- LiScAlBiO6 (R3), -3% uniaxial strain along [1-100]: AM05 V/N 11.0 A^3/atom
- cubic AlRu$_2$Nb (Fm$\bar{3}$m, no. 225), (001)-plane biaxial strain: +1%: MS0 V/N 14.7 A^3/atom [measured: unstrained AlRu2Nb (Fm-3m): volume = 14.43 Å³/atom (diffraction)]
- triclinic CuSeO$_3$ (P$\bar{1}$, no. 2), at p = 8 GPa: CHGNet 0.3.0+D3(BJ) (machine-learned potential) (remark: not the ground state) V/N 10.4 A^3/atom [measured: CuSeO3 (P21/c) at ambient pressure: volume = 13.36 Å³/atom (diffraction)]
- orthorhombic Pt$_2$Zr (Immm, no. 71): r2SCAN meta-GGA V/N 17.5 A^3/atom
- orthorhombic Al$_2$GaScN$_4$ (Cmmm, no. 65), at p = 8 GPa: PET-OMat-S (machine-learned potential) V/N 9.3 A^3/atom
- rhombohedral FeCr$_3$Mo$_2$ (R$\bar{3}$m, no. 166), +3% strain applied along the [11$\bar{2}$0] axis: DFT (PBEsol) V/N 12.5 A^3/atom
- tetragonal B$_2$AsBi (P$\bar{4}$m2, no. 115): r2SCAN meta-GGA V/N 16.9 A^3/atom
- hexagonal H$_4$NF, at p = 3 GPa: r2SCAN meta-GGA (remark: doubtful: it relaxed to a cell whose proportions differ from the given one's by over 8%) V/N 9.1 A^3/atom [measured: H4NF (P63mc) at ambient pressure: volume = 10.17 Å³/atom (diffraction)]
- tetragonal Pt$_8$Co (I4/mmm, no. 139), at p = 10 GPa: HSE06 hybrid DFT V/N 14.4 A^3/atom
- orthorhombic SnIr$_3$Ti$_3$Li$_3$Si$_2$ (Imm2, no. 44): r2SCAN+D3(BJ)-ATM V/N 13.8 A^3/atom
- monoclinic B$_5$N$_2$P$_2$As (Cm, no. 8): HISS V/N 9.3 A^3/atom
- KBaOH (P4/nmm): SevenNet-l3i5 (machine-learned potential) V/N 22.4 A^3/atom
- orthorhombic K$_2$SICl$_3$Br$_2$ (Fmm2, no. 42): r2SCAN meta-GGA V/N 30.2 A^3/atom
- zeta′-SnAu$_5$: r2SCAN meta-GGA V/N 18.4 A^3/atom [measured: volume = 17.88 Å³/atom (diffraction)]
- tetragonal Rb$_4$SSe (P4/mmm, no. 123): PET-OMat-S (machine-learned potential) V/N 42.3 A^3/atom
- In4PAsBi2 (P-42m): DFT (PBEsol) V/N 32.0 A^3/atom
- rhombohedral SbAsP$_6$ (R3, no. 146): r2SCAN meta-GGA V/N 22.1 A^3/atom
- BaSrSbI (R3m): DFT-LDA V/N 39.4 A^3/atom
- orthorhombic NiTiSi$_2$ (Pmn2$_1$, no. 31): DFT (PBEsol) V/N 12.7 A^3/atom
- orthorhombic Ga$_3$PAs$_2$ (Imm2, no. 44): r2SCAN meta-GGA V/N 21.9 A^3/atom
- rhombohedral MoTi$_4$ (R$\bar{3}$m, no. 166): r2SCAN meta-GGA V/N 16.7 A^3/atom
- cubic RhAgCaH$_6$ (F$\bar{4}$3m, no. 216), +0.75% strain applied along the [001] axis: vdW-DF2 V/N 10.5 A^3/atom
- tetragonal Cd$_2$GeSiBi$_4$ (I$\bar{4}$, no. 82), at p = 3 GPa: r2SCAN+SOC V/N 32.3 A^3/atom
- cubic Si$_7$Ge (P$\bar{4}$3m, no. 215): DFT (PBEsol) V/N 20.3 A^3/atom